* Y-124 (Y-124): DFT (PBEsol) calculated band gap E_g 0.00 eV
* wurtzite magnesium telluride, on the r2SCAN+rVV10 structure: B3LYP calculated band gap E_g 3.80 eV; vs experimental value: band gap = 3.49 eV (β, wurtzite, direct)
* cubic strontium chloride: B3LYP calculated band gap E_g 6.74 eV; vs experimental value: band gap = 7.5 eV (Cl K and L2)
* Tl2TeI6 (space group P21/c): hybrid DFT (HSE06) calculated band gap E_g 2.38 eV; vs experimental value: optical gap = 1.47 eV (optical)
* cubic copper nitride: HSEsol calculated band gap E_g 0.80 eV; vs experimental value: band gap = 1.75 eV
* Re₂O₇ (rhenium(VII) oxide) (space group P2₁2₁2₁, orthorhombic): BLYP (remark: it relaxed far from the starting structure) calculated band gap E_g 2.83 eV
* pyrochlore yttrium dititanate: HSEsol calculated band gap E_g 4.57 eV
* In1 K1 Se2 (space group C2/c, monoclinic), on the r2SCAN+rVV10 structure: LC-ωPBE calculated band gap E_g 7.19 eV; vs experimental value: In1 K1 Se2 (C2/c): band gap = 2.71 eV (film, UV/visible spectroscopy)
* Sr(NO₃)₂ (strontium nitrate) (space group Pa-3, cubic): B3LYP calculated band gap E_g 6.12 eV
* Li2MoO3(TeO3) (space group P21/c), on the r2SCAN structure: PBE0 calculated band gap E_g 5.00 eV
* In1 P1 S4 (space group I-4, tetragonal), on the r2SCAN structure: G0W0@r2SCAN calculated band gap E_g 3.95 eV; vs experimental value: band gap = 3.44 eV
* CsCl-type cesium auride (space group Pm-3m, cubic): r2SCAN, corrected for spin-orbit coupling calculated band gap E_g 1.28 eV; vs experimental value: optical gap = 2.6 eV (optical absorption)
* zinc-blende beryllium selenide: RPBE calculated band gap E_g 2.84 eV; vs experimental value: band gap = 4.0 eV
* orthorhombic vanadium pentoxide (space group Pmmn, orthorhombic): r2SCAN+rVV10 calculated band gap E_g 2.05 eV; vs experimental value: optical gap = 2.38 eV (orthorhombic layered (Pmmn), optical reflectance)
* trigonal selenium: DFT (LDA) calculated band gap E_g 0.24 eV; vs experimental value: band gap = 1.8 eV (grey (trigonal))
* trigonal cesium nitrate: BEEF-vdW calculated band gap E_g 3.42 eV
* Ga3 Ge2 Nd3 O10 S3 (space group P-62c, hexagonal): B3LYP (remark: 4f levels left out) calculated band gap E_g 4.75 eV
* o-lithium borohydride: DFT (r2SCAN) calculated band gap E_g 7.60 eV
* K2AgVS4 (space group Fddd): r2SCANh calculated band gap E_g 2.23 eV
* B6 Ba2 H4 O13 (space group P2₁, monoclinic), on the r2SCAN structure: G0W0@PBE calculated band gap E_g 8.39 eV
* ThOTe (thorium oxytelluride) (space group P4/nmm, tetragonal): vdW-DF3-opt2 calculated band gap E_g 0.19 eV; vs experimental value: optical gap = 1.45 eV (at an unstated temperature, by optical absorption, on a single crystal)
* triclinic copper tungstate (space group P-1, triclinic): optB88-vdW calculated band gap E_g 0.45 eV; vs experimental value: band gap = 2.3 eV
* cubanite (CuFe₂S₃): B3LYP calculated band gap E_g 2.22 eV
* B3 Cd4 Lu1 O10 (space group Cm, monoclinic): DFT (r2SCAN) calculated band gap E_g 2.62 eV
* rock-salt rubidium fluoride, on the r2SCAN structure: G0W0@HSE06 calculated band gap E_g 10.39 eV; vs experimental value: band gap = 10.3 eV (NaCl structure)
* H3 O6 Rb1 Se2 (space group P2₁2₁2₁, orthorhombic): optB86b-vdW calculated band gap E_g 4.05 eV; vs experimental value: optical gap = 4.84 eV (single crystal, 293 K, optical absorption edge)
* vacancy-ordered double perovskite rubidium hexabromostannate (space group Fm-3m, cubic), on the r2SCAN+rVV10 structure: G0W0@HSE06 calculated band gap E_g 3.71 eV
* CaTa4O11 (space group P6322): B3LYP calculated band gap E_g 5.37 eV; vs experimental value: band gap = 4.5 eV (optical transmission)
* defect chalcopyrite mercury gallium selenide (space group I-4, tetragonal), on the r2SCAN+rVV10 structure: hybrid DFT (HSE06) calculated band gap E_g 1.90 eV; vs experimental value: band gap = 1.93 eV (a direct gap, at an unstated temperature)
* argyrodite (Ag₈GeS₆), on the r2SCAN structure: an optimally tuned hybrid with spin-orbit coupling calculated band gap E_g 1.72 eV; vs experimental value: band gap = 1.39 eV (single crystal, photocurrent quantum yield spectra)
* rock-salt CaSe (space group Fm-3m): SCAN calculated band gap E_g 2.51 eV; vs experimental value: band gap = 3.85 eV (NaCl structure, 2 K, indirect, X-Gamma)
* Ru2Si3 (space group Pbcn): OFR2 calculated band gap E_g 0.61 eV; vs experimental value: band gap = 1.04 eV (orthorhombic, single crystal, from electrical measurements)